crystal  space group  system  theory  remark  result  lab value
tetragonal O4SrW  I4_1/amd  on the lattice of CaWO4  DFT-PBE  -  elastic constant C11 196.5 GPa; elastic constant C12 65.58 GPa; elastic constant C13 65.25 GPa; elastic constant C33 195.7 GPa; elastic constant C44 17.71 GPa  -
Al2PSb  R3m  +1% biaxial strain in the (0001) plane  DFT-PBE  -  lowest optical phonon at the zone centre (negative if imaginary) 75.84 cm⁻¹  -
alpha-N4Si3  P31c  +1.6% uniaxial strain along [11-20]  DFT-PBE  -  mean electron mass 0.72 m_e  N4Si3 (amorphous): electron mass = 0.5 m_e (film, approximate value)
hexagonal Se2SnZn  P-6m2  -  DFT (LDA)  -  volume 29.0 Å³/atom  -
LiCaSb  P4/nmm  -  WC  -  elastic constant C13 25.40 GPa; elastic constant C33 51.82 GPa; elastic constant C44 31.34 GPa; Poisson's ratio (Hill average) 0.204; longitudinal speed of sound in a polycrystal 4.509 km/s; transverse speed of sound in a polycrystal 2.749 km/s  -
cubic Co7Ge6Hf4  Im-3m  -  PBE+rVV10L  -  density of states within about 0.4 eV of the Fermi level 0.491 states/eV per atom  -
hexagonal Co6Ge6Ti  P6/mmm  -  SCAN  -  theoretical band gap 0.00 eV  -
trigonal PtS2  P-3m1  -  PBE+D3(BJ)  without LO-TO splitting  top optical phonon 331 cm-1  PtS2 (P-3m1): highest zone-centre phonon = 343 cm⁻¹ (film, Raman)
RhCo3Ni4Al8  P4/mmm  +2.4% uniaxial strain along [001], other dimensions held  PET-OMAD-S (machine-learned potential)  -  energy relative to the unstrained cell 3.688 meV/atom; uniaxial stress, positive in tension 4.118 GPa  -
In4PSb3  Pmm2  +2.4% uniaxial strain along [001]  DFT-PBEsol  -  volume 32.4 Å³/atom  -
cubic AuO6Pb2Ta  Fm-3m  -  optB88-vdW  -  density of states within about 0.2 eV of the Fermi level 0.270 states/eV per atom  -
tetragonal InLaO8V2  I-4m2  -  DFT-PBEsol  -  density 4.919 g/cm³; mean distance to the nearest neighbour 1.814 Å; lattice constant a 7.150 Å; lattice constant c 6.387 Å; mean distance from the In site to its 8 nearest neighbours 2.353 Å  -
trigonal F6FeLiTl2  P-3m1  -  SevenNet-0 (machine-learned potential)  without LO-TO splitting  top optical phonon 539 cm-1  -
trigonal AlInN4Y2  P3m1  -  PBE0@PBE  -  theoretical band gap 2.72 eV  -
tetragonal AlAs2Ga2Sb  I-4m2  -  DFT-PBE  -  shear modulus (Hill average) 35.42 GPa; Young's modulus (Hill average) 87.96 GPa; elastic constant C11 111.5 GPa; elastic constant C12 19.68 GPa; elastic constant C13 39.97 GPa; elastic constant C33 88.54 GPa  -
PbSiC2  R3m  -  DFT-PBE  -  hole mass (harmonic mean over directions) 0.240 m_e  -
monoclinic Ge4Ni3Pd  Pm  at 6 GPa  DFT-PBEsol  -  density of states within about 0.2 eV of the Fermi level 0.321 states/eV per atom  -
orthorhombic AlIn3N2P2  Amm2  -  PBEsol+D3  doubtful: it includes the strain energy of another functional's geometry  energy of formation -0.14 eV/atom  -
rhombohedral MnS  R-3m  +1.6% uniaxial strain along [0001]  DFT-PBE  -  lattice constant a 3.625 Å; lattice constant c 8.962 Å; density 4.249 g/cm³; mean distance to the nearest neighbour 2.571 Å; shortest distance from Mn to its first shell of neighbours 2.571 Å; longest distance from Mn to its first shell of neighbours 2.571 Å  unstrained MnS (cubic, Fm-3m): density = 3.99 g/cm³ (theoretical density)
tetragonal CsF4KNi  P4/mmm  -  DFT (r2SCAN)  -  largest spin moment on one atom 1.740 μB  -
tetragonal AsCa2Rb2Sb  P4mm  +0.5% biaxial strain in the (001) plane  PBEsol+D3(BJ)  -  energy relative to the unstrained cell 0.180 meV/atom; mean in-plane stress, positive in tension 0.192 GPa  -
orthorhombic AlAsInP  Pmm2  -  PBE0  -  theoretical smallest direct gap 2.260 eV  -
B2 AlCo  Pm-3m  +4.5% uniaxial strain along [111], other dimensions held  DFT-PBE  without LO-TO splitting  top optical phonon 331 cm-1  -
orthorhombic Fe2MnNi5  C222  +3% biaxial strain in the (001) plane  DFT-PBEsol  -  density of states within about 0.2 eV of the Fermi level 0.914 states/eV per atom; spin polarisation near the Fermi level -51.10 %; largest spin moment on one atom 3.112 μB; energy relative to the unstrained cell 21.76 meV/atom; mean in-plane stress, positive in tension 10.22 GPa  -
Ga2In4SSe5  -  2D sheet, +1.5% biaxial strain in its plane  PBE0@PBE  doubtful  electron affinity 3.84 eV  -
rhombohedral HfO3Sn  R-3  -1.5% biaxial strain in the (0001) plane  rev-vdW-DF2  -  hole mass (harmonic mean over directions) 0.549 m_e; energy relative to the unstrained cell 5.125 meV/atom; mean in-plane stress, positive in tension -3.081 GPa  -
Ga3AlN4  P3m1  +1% biaxial strain in the (10-10) plane  BLYP+D3  doubtful: it includes the strain energy of another functional's geometry  energy relative to the unstrained cell -4.495 meV/atom  -
orthorhombic Ni2Pd  Immm  +1.5% uniaxial strain along [001]  DFT-PBE  -  density of states within about 0.2 eV of the Fermi level 1.704 states/eV per atom; mean Fermi velocity 2.294 10⁵ m/s; spin polarisation near the Fermi level -82.53 %; largest spin moment on one atom 0.808 μB; energy relative to the unstrained cell 1.099 meV/atom  -
hexagonal N3NbTa2  P-62m  -  DFT-PBE  -  density of states within about 0.2 eV of the Fermi level 0.129 states/eV per atom; Drude plasma energy (mean over directions) 3.130 eV; Drude plasma energy (in the basal plane) 3.129 eV; Drude plasma energy (along c) 3.130 eV; resistivity times mean free path, ρλ (mean over directions) 33.54 10⁻¹⁶ Ω m²; resistivity times mean free path, ρλ (in the basal plane) 33.28 10⁻¹⁶ Ω m²  -
rhombohedral ordered Hf0.5Zr0.5O2  R-3m  -  DFT-PBE  -  volume 11.0 Å³/atom  -
monoclinic ordered Ge0.5Si2.5N4  Pm  -1.5% biaxial strain in the (001) plane  DFT-PBEsol  -  longest distance from N to its first shell of neighbours 1.825 Å; strain normal to the (001) plane 1.118 %  -
orthorhombic MnRb2Te2  Ibam  -2.25% biaxial strain in the (001) plane, other dimensions held  DFT-PBEsol  -  net moment 1.00 μB/atom  -